First-principles data

With PBE, we obtain for fcc Ti a bulk modulus B of 110 GPa. As measured, Ti (hcp alpha phase, P63/mmc) has a bulk modulus of 114 GPa (compression experiment).
Calculations on orthorhombic PtSi [#62] with PET-OMAD-S (machine-learned potential) yield an average volume per atom of 14.9 Å^3/atom. When PtSi (Pnma) is measured, the volume is 14.95 Å³/atom (diffraction).